Computed values

When sodalite (Al3Na4Si3O12Cl) is calculated with r²SCAN, the calculated Eg is 5.4 eV.
We ran HSE06 on Zr2Bi (I4/mmm) and found that its calculated Eg is 0.0 eV.
We ran QSGW on antifluorite K2O (Fm-3m) and found that its calculated Eg is 5.6 eV.
We ran HSE06 on Mg3CaBa2P4 (P42/mcm, tetragonal) and found that its calculated Eg is 1.2 eV.
We ran HSEsol on tetragonal thallium indium selenide (I4/mcm, tetragonal) and found that its calculated Eg is 0.9 eV. Measurements on it find a band gap of 1.18 eV (300 K, optical absorption edge).
When ordered HfSe1.5S1.5 (Pm, monoclinic) is calculated with HSE06, the calculated Eg is 1.1 eV.
When Sn2PbRa2S5 (P-1, triclinic) is calculated with HSE06, the calculated Eg is 1.9 eV.
We ran PBE on SnBa (P212121, orthorhombic) and found that its calculated Eg is 0.1 eV.
When KTeF5 (potassium pentafluorotellurate(IV)) (I4mm, tetragonal) is calculated with PBE0, the calculated Eg is 7.8 eV.
We ran HSE06 on wurtzite-derived Mg2SbN3 (Cmc21) and found that its calculated Eg is 2.7 eV.
When Bi2CaSe4 (R-3m, rhombohedral) is calculated with HSE06 with spin-orbit coupling, the calculated Eg is 0.4 eV.
When LiBF4 (I-4) is calculated with HSE06, the calculated Eg is 10.3 eV.
We ran r2SCAN+U on WMnNdO6 (P21, monoclinic) (remark: 4f levels left out) and found that its calculated Eg is 1.4 eV.
We ran GW (G0W0@r2SCAN) on LiBO2 (Pna21) and found that its calculated Eg is 11.6 eV. Measurements on LiBO2 (P21/c) find an optical gap of 7.56 eV (vacuum-UV transmission cutoff).
We ran GW (G0W0@r2SCAN) on Cd2Ba3Sb2Te2 (P-3m1, trigonal) (start: r²SCAN) and found that its calculated Eg is 0.9 eV.
We ran PBE on CoSi3BP4 (P1) and found that its calculated Eg is 1.0 eV.
We ran PBE0 on MgPb2F6 (I4/mmm, tetragonal) and found that its calculated Eg is 6.8 eV.
When CaGeOTeS (P212121) is calculated with HSE06+D3, the calculated Eg is 2.9 eV.
When Er2Sr3O6 (R-3c, rhombohedral) is calculated with HSE06 (remark: 4f levels left out), the calculated Eg is 5.1 eV.
We ran HSE06 on FeTlF6 (R-3, rhombohedral) and found that its calculated Eg is 4.3 eV.
When CuCaOBr (R-3m, rhombohedral) is calculated with HSE06, the calculated Eg is 3.4 eV.
When ErBaAgS3 (C2/m, monoclinic) is calculated with HSE06 (remark: 4f levels left out), the calculated Eg is 1.8 eV.
We ran HSE06 on Hg2Cs3Cl7 (Amm2, orthorhombic) and found that its calculated Eg is 3.6 eV.
When NbOBrF2 (Cm, monoclinic) is calculated with HSE06, the calculated Eg is 3.0 eV.
When WGdBaNaO6 (F-43m, cubic) is calculated with HSE06, the calculated Eg is 3.9 eV.
When CuTeI (P41, tetragonal) is calculated with HSE06, the calculated Eg is 1.4 eV. When CuTeI (I41/amd) is measured, the optical gap is 1.4 eV (single crystal, 298 K, spectral reflectance).
We ran HSE06 on GaAlO3 (P63/mmc) and found that its calculated Eg is 5.1 eV. When GaAlO3 (alloy, R-3c) is measured, the band gap is 6.45 eV (film, XPS energy-loss onset).
When Pb2Fr5F9 (I4/mmm, tetragonal) is calculated with HSE06, the calculated Eg is 4.0 eV.
We ran r2SCAN+U on GaFeZn4O7 (P3m1, trigonal) and found that its calculated Eg is 1.7 eV.
We ran r²SCAN on Mn2NI (R-3m, rhombohedral) and found that its calculated Eg is 0.8 eV.
When BaSrPBr (R3m) is calculated with r²SCAN, the calculated Eg is 1.7 eV.
We ran HSE06 on Tl2MgSnS4 (I-42m) and found that its calculated Eg is 1.4 eV.